Computed values

HSE06 predicts that Ca5Ta4O15 in P-3c1 has a computed lowest direct bandgap of 5.32 eV and a computed band gap including spin-orbit coupling of 5.19 eV. HSE06 gives IrP3Si3 in P1, #1 a computed band-gap energy of 1.50 eV. As measured, IrP3Si3 (Cm) has a smallest direct gap of 1.8 eV (powder, diffuse reflectance). r²SCAN+rVV10 gives CuNaTe in P63/mmc, #194 a net magnetic moment μ of 0.00 μB/atom. r²SCAN gives the (120) surface of CsCuS4 in P212121 (remark: perhaps lowered by a distortion) a surface energy σ of 0.27 J m⁻². r²SCAN predicts that CuPd6Pt3 in P21/m, #11 has a cell volume per atom of 14.7 Å^3/atom. r²SCAN+rVV10 gives GePb2Se2Te2(11-2) surface in P21/m, #11 a surface energy σ of 0.27 J m⁻². r²SCAN gives GdIn2Ni9 in P4/mbm, #127 a theoretical density of 9.42 g/cm3, an energy relative to competing phases of 5 meV per atom, an E_coh of 4.43 eV/atom and a N(EF) of 0.77 per eV per atom. r²SCAN gives the point defect He_{i} in calcium ruthenium trioxide (CaRuO3) in Pnma, #62 (remark: in a cell of 20 atoms) a binding energy Eb of one inserted He atom of -1.71 eV and a relaxation volume of one He interstitial of 3.9 Å3. HSE06 with spin-orbit coupling where it matters, averaged at 300 K, over all directions predicts that CdCu4S8Si2Zn in P-42m, #111 has an average effective mass of holes with the HSE06 hybrid functional of 1.03 m₀. HSE06 gives CuGaSTe in Cc, #9 a computed lowest direct bandgap of 1.63 eV and a computed band gap including spin-orbit coupling of 1.55 eV. r²SCAN+rVV10 gives LaNdTe3 in Pnma a theoretical density of 6.64 g/cm3 and an energy relative to competing phases of -7 meV per atom. r²SCAN gives the (221) surface of BiMg2VO6 in Cmcm a surface energy σ of 0.84 J m⁻². r²SCAN predicts that Hf2N4Zr3 in C2/m, #12 has an elastic shear modulus of 119 GPa and an elastic modulus of 305 GPa. the study of adsorption in HSE06+D4 (starting from r²SCAN's structures) predicts that Al3MoRu4(110) surface in Im-3m, #229 has a ΔE_ads of H (HSE06-D4) of -1.07 eV, a HSE06-D4 adsorption energy of CO of -2.42 eV and an E_ads(H) − E_ads(CO) (HSE06+D4) of 1.35 eV. r²SCAN predicts that the point defect V_{Zn}^{×} in ilmenite-type zinc metagermanate has a change in total cell magnetization due to one vacancy of 1.88 μ_B. rev-vdW-DF2 gives chalcopyrite As2BeSi a theoretical density of 4.07 g/cm3 and an energy relative to competing phases of -98 meV per atom.